Calculated properties

According to DFT-r2SCAN, CoIr2Ni3Pd2Si4 (space group Amm2, orthorhombic) has an energy of formation of -0.5 eV/atom.
According to MACE-MPA-0 (machine-learned potential), CdPrSe3Tl (space group Cmcm, orthorhombic) (remark: without LO-TO splitting) has a top optical phonon of 187 cm-1.
According to HSE06+D3, C20H8O2 (space group P21/c, monoclinic) (remark: doubtful) has a mean electron mass of 4.26 m_e.
According to DFT-r2SCAN, neptunium trihydride (space group P-3m1, trigonal) ((0001) in-plane biaxial strain of +2.4%) has a volume of 10 Å³/atom.
Measurements on C5H9NO6S (P-1) find a volume of 10.08 Å³/atom (295 K, diffraction). According to PET-OMAD-S+D3(BJ) (machine-learned potential), C5H9NO6S (space group P-1, triclinic) has a volume of 9 Å³/atom.
According to DFT (LDA), C2Hf2SSeZr2 (space group P-6m2, hexagonal) (P-6m2 ordered phase, 37% dissimilar pairs) (remark: doubtful: it includes the strain energy of another functional's geometry) has an energy relative to the P-6m2 order with 32% unlike pairs of 1.444 meV/atom.
At the DFT-PBEsol level, Mg2SnSiN4 (space group I-4) (-1% uniaxial strain along [001]) shows a lattice constant a of 4.730 Å, a lattice constant c of 8.710 Å, a density of 4.285 g/cm³, a mean distance to the nearest neighbour of 1.884 Å, a shortest distance from Mg to its first shell of neighbours of 2.073 Å and a longest distance from Mg to its first shell of neighbours of 2.117 Å.
At the PBEsol0 level, Cu3Se2Te2V (space group Cmm2, orthorhombic) (Cmm2 ordered phase) shows a calculated band gap of 2.0 eV.
At the TPSS level, Cd3Pb3SSe5 (space group P3m1, trigonal) shows a calculated smallest direct gap of 0.765 eV.
At the DFT-PBEsol level, GaHgVZn (space group I4/mmm, tetragonal) shows a longitudinal speed of sound in a polycrystal of 4.403 km/s, a transverse speed of sound in a polycrystal of 2.324 km/s and an elastic Debye temperature of 310.9 K.
At the rMS-RPBEl level, HfMo2Si4Zr3 (space group Amm2, orthorhombic) ((001) in-plane biaxial strain of -2%) (remark: doubtful: the average over energy may be far from the value at the Fermi level itself, and can even change the other way) shows a density of states within about 0.2 eV of the Fermi level of 0.326 states/eV per atom.
According to vdW-DF2, BiSeCl (space group P21/m) has an energy of formation of -0.8 eV/atom.
At the r2SCAN+rVV10 level, HgSiS (space group P3m1) shows an onset of strong absorption (10 per μm) of 1.186 eV, a reflectance at 589 nm of 41.81 %, a refractive index at 589 nm of 3.357, an extinction coefficient at 589 nm of 2.023, a refractive index at 193 nm of 1.643 and an extinction coefficient at 193 nm of 1.913.
According to DFT-PBEsol, Cu8Ge3S12Si (space group P1, triclinic) has an energy of formation of -0.3 eV/atom.
According to DFT-HSE06, BaNbSb2 (space group R-3m, rhombohedral) has a calculated band gap of 0.0 eV.
According to PBEsol+D3(BJ), AsCs2F6Rb (space group Fm-3m, cubic) has a bulk modulus of 43 GPa.
According to PET-MAD-S 1.6 (machine-learned potential), AsIn2P (space group P-4m2, tetragonal) has a volume of 27 Å³/atom.
According to DFT-PBEsol, S3TeZn4 (space group Pm, monoclinic) has a bulk modulus of 68 GPa.
At the PET-OMat-S (machine-learned potential) level, Zr3TaC2N2 (space group R-3m) shows a bulk modulus of 248 GPa.
According to DFT-r2SCAN, GePtSn2Sr (space group I4mm, tetragonal) has a density of states within about 0.2 eV of the Fermi level of 0.256 states/eV per atom, a shear modulus (Hill average) of 31.68 GPa, a Young's modulus (Hill average) of 83.31 GPa, an elastic constant C11 of 116.3 GPa, an elastic constant C12 of 45.88 GPa and an elastic constant C13 of 58.13 GPa.
According to DFT-PBEsol, Cd2O8STe (space group P-4m2, tetragonal) (constrained to the Mg2TeSO8 lattice) has a calculated smallest direct gap of 2.901 eV.
According to DFT-PBEsol, FeGaMnV (space group F-43m, cubic) has a calculated band gap of 0.0 eV.
According to SevenNet-0 (machine-learned potential), GeMn2Ni4Si (space group P4/mmm, tetragonal) has an elastic constant C44 of 51.04 GPa, a Poisson's ratio (Hill average) of 0.386, a longitudinal speed of sound in a polycrystal of 4.939 km/s, a transverse speed of sound in a polycrystal of 2.127 km/s and an elastic Debye temperature of 315.2 K.
According to DFT-r2SCAN, LaY2RhPd2Al3 (space group Amm2) (on the lattice of LaY2RhPd2Sn3) has a mean distance to the nearest neighbour of 2.818 Å and a mean distance from the Al site to its 12 nearest neighbours of 3.133 Å.